Simulation summary

Within r²SCAN+rVV10, CdCo3Ge2 (cadmium cobalt germanide) in P6/mmm is found to have a DOS within ~0.2 eV of EF of 0.553 states/eV per atom and a maximum local spin moment of 1.175 Bohr magnetons. SrAlO3 (strontium aluminum oxide) in Pm-3m was studied in AM05, where its DOS within ~0.2 eV of EF equals 0.772 states/eV per atom. zinc-blende SnGe (pressurized to 0.5 GPa) was studied in WC, where its DOS within ~0.2 eV of EF equals 0.044 states/eV per atom. CuGaW2O6 in R3 (+0.8% biaxial strain in the (0001) plane) was studied in r²SCAN+SOC, where its DOS within ~0.2 eV of EF equals 0.526 states/eV per atom, its strain energy equals 1.301 meV atom⁻¹ and its average in-plane normal stress (+ tensile, − compressive) equals 2.333 GPa. Within SCAN, fcc silver (uniaxial [111] strain of -0.8%) is found to have a DOS within ~0.2 eV of EF of 0.254 states/eV per atom, a mean carrier speed at the Fermi energy of 14.78 10⁵ m/s, a direction-averaged ωp of 9.367 eV, an in-plane Drude plasma frequency of 9.351 eV, a Drude ħω_p (c-axis component) of 9.401 eV and a product of resistivity and electron mean free path, averaged over directions of 8.453 10⁻¹⁶ Ω m². Experimentally, unstrained Ag (Fm-3m) has a plasma energy of 9 eV (approximate, Drude plasma energy), a plasma energy of 9.02 eV (Drude fit to optical data) and a plasma energy of 9.2 eV (Drude fit with constant interband permittivity). Within LDA, MoGaN2 (molybdenum gallium nitride) in P3m1 is found to have a DOS within ~0.2 eV of EF of 0.545 states/eV per atom and a mean carrier speed at the Fermi energy of 3.214 10⁵ m/s. Within HSE06, Ti3Ru4Cu intermetallic in Pmmm (lattice fixed to that of Ti3Ru4Al) is found to have a DOS within ~0.2 eV of EF of 0.479 states/eV per atom. Within LDA, TiIrRhPb in I-4m2 is found to have a DOS within ~0.2 eV of EF of 0.476 states/eV per atom and a mean carrier speed at the Fermi energy of 2.652 10⁵ m/s. AgZr6Al intermetallic in P4/mmm was studied in WC, where its DOS within ~0.2 eV of EF equals 0.943 states/eV per atom. MgHfIr2 intermetallic in Fm-3m was studied in SOGGA, where its DOS within ~0.2 eV of EF equals 0.084 states/eV per atom. Within r²SCAN, WNb2Mo3 intermetallic in P4/mmm is found to have a DOS within ~0.2 eV of EF of 0.485 states/eV per atom, a direction-averaged ωp of 7.306 eV, an in-plane Drude plasma frequency of 7.566 eV, a Drude ħω_p (c-axis component) of 6.754 eV, a product of resistivity and electron mean free path, averaged over directions of 8.036 10⁻¹⁶ Ω m² and a basal-plane ρλ of 7.567 10⁻¹⁶ Ω m². SrAg2P2 (strontium silver phosphide) in I4/mmm (lattice fixed to that of SrPd2P2) was studied in HISS, where its DOS within ~0.2 eV of EF equals 0.072 states/eV per atom. Within LDA, PdCuS2 (palladium copper sulfide) in Pmna (lattice fixed to that of PtCuS2) is found to have a DOS within ~0.2 eV of EF of 0.288 states/eV per atom. Within mBEEF, CoNi5 intermetallic in P4/mmm (uniaxial [110] strain of -1.6%) is found to have a DOS within ~0.2 eV of EF of 0.997 states/eV per atom, a near-EF spin polarization of -74.32 % and a maximum local spin moment of 1.952 Bohr magnetons. Within PBEsol, V2MoMn intermetallic in F-43m is found to have a DOS within ~0.2 eV of EF of 0.545 states/eV per atom, a mean carrier speed at the Fermi energy of 4.931 10⁵ m/s, a shear modulus (VRH average) of 98.50 GPa, a VRH-averaged elastic modulus E of 261.0 GPa, a second-order elastic constant C11 of 446.4 GPa and a second-order elastic constant C12 of 149.7 GPa. SrMgScPt2 intermetallic in I-4m2 (lattice fixed to that of SrMgTiPt2) was studied in LDA, where its DOS within ~0.2 eV of EF equals 0.452 states/eV per atom. MgSc2Ir in P4/mmm was studied in HSE06, where its DOS within ~0.2 eV of EF equals 0.366 states/eV per atom. Within AM05, NiLuZn intermetallic in P-62m is found to have a DOS within ~0.2 eV of EF of 0.800 states/eV per atom. Within SCAN, FePtNi intermetallic in I4mm ((110) biaxial strain, ε∥ = +2.4%, ε⊥ = 0) is found to have a DOS within ~0.2 eV of EF of 0.725 states/eV per atom, a mean carrier speed at the Fermi energy of 4.453 10⁵ m/s, a near-EF spin polarization of -55.66 % and a maximum local spin moment of 3.221 Bohr magnetons. HfCuSiP in P4/nmm was studied in LDA, where its DOS within ~0.2 eV of EF equals 0.160 states/eV per atom. In4BiSb3 (indium bismuth antimonide) in I4mm (pressurized to 1.5 GPa) was studied in r²SCAN+D4, where its DOS within ~0.2 eV of EF equals 0.274 states/eV per atom. Sc2Au3In2 intermetallic in R-3m (lattice fixed to that of Sc2Rh3In2) was studied in HSE12s, where its DOS within ~0.2 eV of EF equals 0.459 states/eV per atom. Within AM05, CaNi2As2 in P-3m1 is found to have a DOS within ~0.2 eV of EF of 0.591 states/eV per atom. Cu3Au-type Mn3Ge (-1% (001) biaxial strain) was studied in PBEsol, where its DOS within ~0.2 eV of EF equals 1.104 states/eV per atom, its mean carrier speed at the Fermi energy equals 1.895 10⁵ m/s, its near-EF spin polarization equals 62.36 %, its maximum local spin moment equals 1.696 Bohr magnetons, its strain energy equals 1.029 meV atom⁻¹ and its average in-plane normal stress (+ tensile, − compressive) equals -1.631 GPa. As measured, unstrained Mn3Ge (Pm-3m) has an ordered moment of 0.87 μB (powder, for Mn, saturation magnetisation per Mn). Within r²SCAN-L, TiMnIrNi intermetallic in Pmmm (remark: not the ground state) is found to have a DOS within ~0.2 eV of EF of 0.560 states/eV per atom, a mean carrier speed at the Fermi energy of 3.599 10⁵ m/s, a near-EF spin polarization of -66.24 % and a maximum local spin moment of 3.396 Bohr magnetons. Within BEEF-vdW, PdAuCuSn2 intermetallic in P3m1 is found to have a DOS within ~0.2 eV of EF of 0.359 states/eV per atom. Within rev-vdW-DF2, Sc3Te2Se in P-3m1 (uniaxial [0001] strain of -3%) is found to have a DOS within ~0.2 eV of EF of 0.746 states/eV per atom, a strain energy of 3.595 meV atom⁻¹ and a uniaxial stress (tension positive) of -1.611 GPa. Within TPSS, Ag3PSe4 in P-43m is found to have a DOS within ~0.2 eV of EF of 0.151 states/eV per atom. Ni5SbTe2 in I4/mmm (pressurized to 2 GPa) was studied in rev-vdW-DF2, where its DOS within ~0.2 eV of EF equals 0.709 states/eV per atom. Pd2Co3In3 intermetallic in P-62m was studied in PBEsol+SOC, where its DOS within ~0.2 eV of EF equals 1.150 states/eV per atom, its maximum local spin moment equals 1.413 Bohr magnetons and its largest absolute orbital contribution to an atom's magnetic moment equals 0.093 Bohr magnetons. Hf6PtAl2 intermetallic in P-62m (-1% (11-20) biaxial strain) was studied in optB86b-vdW, where its DOS within ~0.2 eV of EF equals 0.854 states/eV per atom. CdAgPt2In2 intermetallic in P-4m2 was studied in r²SCAN, where its DOS within ~0.2 eV of EF equals 0.423 states/eV per atom.